Simulation summary

CsKNb₂O₆ (No. 38) / SevenNet-l3i5 (machine-learned potential) / V/N 14.8 Å³ per atom
La2AlLuO6 (Pm), +2% uniaxial strain along [001] / PET-OMat-S (machine-learned potential) / V/N 16.9 Å³ per atom
L12 TiPt₃, -1% [110] uniaxial strain / PBEsol / V/N 14.8 Å³ per atom [expt.: unstrained TiPt3 (Pm-3m): volume 14.80 Å³/atom (diffraction)]
Cu₃CS₄ (No. 121), -1% [001] uniaxial strain / PBEsol / V/N 14.9 Å³ per atom
MnAlSi (Pnma) / PBEsol / V/N 11.9 Å³ per atom
Ti₅Al₂C₃ MAX phase, +2% [11-20] uniaxial strain / PBEsol / V/N 13.1 Å³ per atom
half-Heusler YNiSb, ε_biax = +1.6% in the (001) plane / PET-MAD-S 1.6 (machine-learned potential) / V/N 21.6 Å³ per atom [expt.: unstrained YNiSb (F-43m): volume 20.96 Å³/atom (diffraction)]
PbGeAs2 (I-42d), at 3 GPa / r2SCAN / V/N 24.7 Å³ per atom